DFT-LDA predicts that the (001) surface plane of gray tin (elemental tin) (14.9 Å thick hydrogen-passivated film) has an electron affinity χ of 4.49 eV.
r2SCAN meta-GGA predicts that a (112̄0)-oriented Cd₄SSeTe₂ surface in R3m, rhombohedral (4.4 Å thick) has an electron affinity χ of 3.47 eV.
HSE06@PBE predicts that the (110) surface of zinc-blende ZnS in F-43m (17.1 Å film) has an electron affinity χ of 3.34 eV. Experiment gives it an electron affinity of 3.8 eV ((110) face, photoemission ionisation energy minus band gap).
r2SCAN+rVV10 predicts that a sheet of BiSbS3 in Cm (3 layers) (remark: doubtful) has an electron affinity χ of 5.44 eV.
DFT (PBEsol) gives a (112̄0)-oriented film of CdHgS₂ (with a thickness of about 8 Å) an electron affinity χ of 4.55 eV.
DFT (PBEsol) predicts that a (100)-oriented magnesium metaniobate surface in P4̄2₁m, tetragonal (7.1 Å thick) has an electron affinity χ of 4.79 eV.
AM05 gives a (0001)-oriented hexagonal germanium(IV) oxide surface (5.7 Å thick) an electron affinity χ of 6.18 eV.
DFT (PBE) predicts that a (100)-oriented film of Al₅P₃As₂ (approximately 8 Å thick, {110} in cubic notation, with nitrogen replacing the outermost arsenic) has an electron affinity χ of 3.90 eV.